Computed values

Compound; Space group; expt.; Method; E_f [eV/atom]
MnAl₃₀GeO₄₈; P1; -; PBE0; -2.98
TlScHfSe₄; Pnma; -; r2SCAN; -1.48
(H₃O)Cd(HCl)Cl₂F; C2/m; -; r²SCAN+rVV10; -1.22
PbHfS₃; Pnma; -; HSEsol; -1.25
Hf₃₂CuC₂₈S₈; P-3m1; -; r2SCAN; -1.17
Ti4Sn2C3; R-3m; -; r2SCAN; -0.76
NpAl₃; Pm-3m; -; r2SCAN; -0.35
MgFe₂O₃; Cmcm; -; r²SCAN+U; -1.92
Sc₃Zr₇C₉; P1; -; r2SCAN; -0.87
Zn₂₃In₂O₂₆; Amm2; -; r2SCAN; -1.57
CsCu₅O₃; P-3m1; -; r²SCAN+U+rVV10; -0.73
CaV3Sb4; Fmmm; -; PBEsol; -0.37
LaNi₄Ga; Cmmm; -; r2SCAN; -0.41
Na7Ir8O24; R3; -; r2SCAN; -1.12
Ga2GeSe4; P21; -; r²SCAN+rVV10; -0.51
PdSn2; Cmce; PdSn2 (I41/acd): formation enthalpy = -150 kJ/mol, or -0.518 eV per atom (at 300 K, by direct drop calorimetry); r2SCAN; -0.32
ZrNiH₃; Cmcm; -; r2SCAN; -0.48
BaSr2Sn2O7; P42/mnm; -; r2SCAN; -2.57
Li₂Mg₃BeIn₂Te₈; C2; -; r²SCAN+rVV10; -0.80
TiWFe4Al2; P4/mmm; -; r2SCAN; -0.24
CaPbV₂O₈; Cc; -; r²SCAN+U; -2.23
lanthanum hexaboride; Pm-3m; formation enthalpy = -400 kJ/mol (cubic hexaboride); r2SCAN; -0.63
Y₂CrO₆; P4₂/nnm; -; r2SCAN; -3.00
Sc2Cd3Sn3; P63/mcm; -; r2SCAN; -0.24